When BaSnTe₂ (barium tin telluride) (R3̄m) is calculated with HLE17, the calculated band gap is 1.9 eV.
We ran HSE06 hybrid DFT on Fe5Ni (P4/mmm) (-1.5% uniaxial strain along [001]) (remark: not the ground state) and found that its calculated band gap is 0.0 eV.
When ordered In₀.₇₅Al₀.₂₅As (Amm2) is calculated with revPBE0, the calculated band gap is 1.6 eV.
We ran optB88-vdW on SnSe₂ (tin selenide) (R3̄m) (remark: doubtful: the gap is so narrow that the bands may be crossed or inverted) and found that its calculated band gap is 0.1 eV. When SnSe2 (P-3m1) is measured, the band gap is 1.03 eV (n-type).
When ZnAlPS (R3m) is calculated with mBJ, the calculated band gap is 3.2 eV.
We ran r2SCAN+D3(BJ) on Sr₂AuAs (strontium gold arsenide) (R3̄m) and found that its calculated band gap is 0.5 eV.
When Ga6NP2As3 (P3m1) is calculated with r2SCAN+SOC, the calculated band gap is 0.0 eV.
We ran HSE06 hybrid DFT on KLi2SeCl (I4mm) and found that its calculated band gap is 3.7 eV.
We ran DFT-LDA on B₈As₇P (P3m1) and found that its calculated band gap is 1.1 eV.
When MoN₂F₄ (P1̄) (uniaxially strained by +0.8% along [100]) is calculated with DFT-LDA, the calculated band gap is 0.0 eV.
We ran r2SCAN+D3(BJ) on Cs₂Ag₂SiC₃ (Pmm2) and found that its calculated band gap is 1.6 eV.
We ran DFT-LDA on TaIr intermetallic (Cmmm) and found that its calculated band gap is 0.0 eV.
We ran HSE06 hybrid DFT on HgMgSe2 (P3m1) and found that its calculated band gap is 0.9 eV.
We ran HSE06 hybrid DFT on InAl₅AsSb₅ (P3m1) and found that its calculated band gap is 1.2 eV.
We ran PBEsol+D3(BJ) on Cu₂HgPbTe₄ (copper mercury lead telluride) (I4̄2m) and found that its calculated band gap is 0.0 eV.
We ran r2SCAN+SOC on Nb₅Mo₃ intermetallic (P4/mmm) (pressurized to 6 GPa) and found that its calculated band gap is 0.0 eV.
When Sc₂GaN₃ (scandium gallium nitride) (P2/m) is calculated with DFT (PBEsol), the calculated band gap is 0.5 eV.
When Ga₂AlN₃ (gallium aluminum nitride) (Imm2) ((001) in-plane biaxial strain of +1%) is calculated with r2SCAN meta-GGA, the calculated band gap is 2.9 eV. Experiment gives Ga2AlN3 (alloy, P63mc) a band gap of 4.09 eV (film, photoluminescence peak).
When BaPbNb2O6 (Fm-3m) (at 7.5 GPa) is calculated with SOGGA, the calculated band gap is 0.0 eV.
When ordered Sc₀.₅Al₀.₂₅Ga₀.₂₅N (C2/m) is calculated with DD-r2SCANH, the calculated band gap is 2.5 eV.
When Ti4AuAsC2 (P-6m2) is calculated with DFT (PBEsol), the calculated band gap is 0.0 eV.
When TaNbN2 (Pmm2) is calculated with HSE06 hybrid DFT, the calculated band gap is 0.0 eV.
We ran DFT (PBEsol) on ordered MnCo₂In₂.₅Ga₀.₅ (I4/mmm) and found that its calculated band gap is 0.0 eV.
When ordered In₀.₅Ga₀.₂₅Al₀.₂₅P (Cm) (-3.6% (100) biaxial strain, out-of-plane dimension fixed) is calculated with M06, the calculated band gap is 2.5 eV. Experiment gives unstrained In0.5Ga0.25Al0.25P (alloy, F-43m) a band gap of 2.25 eV (disordered alloy, at direct-indirect crossover composition).
We ran HSE06 hybrid DFT on Rb3BrI2 (P-3m1) and found that its calculated band gap is 4.8 eV.
When Ta₃Tl intermetallic (P4/mmm) is calculated with GW (G0W0@PBEsol), the calculated band gap is 0.0 eV.
When Mo2Ru2CoIrSi6 (Fmm2) (+3.6% shear strain between [010] and [001]) is calculated with HSE06 hybrid DFT, the calculated band gap is 0.0 eV.
We ran GW (G0W0@r2SCAN) on tetragonal SiS₂ (I4̄2d) (+1.6% (001) biaxial strain, out-of-plane dimension fixed) and found that its calculated band gap is 4.9 eV.
When BaCoCuP₂ (barium cobalt copper phosphide) (I4̄m2) is calculated with PBEsol+SOC, the calculated band gap is 0.0 eV.
We ran HSE06 hybrid DFT on AgCuCdSnTe₄ (I4̄) and found that its calculated band gap is 0.6 eV.
We ran DFT (PBEsol) on Ag₃SbS₂Te₂ (C2) (remark: doubtful: the gap is so narrow that the bands may be crossed or inverted) and found that its calculated band gap is 0.1 eV.
When NbW₂Ir₃ intermetallic (P4/mmm) is calculated with HSE06 hybrid DFT, the calculated band gap is 0.0 eV.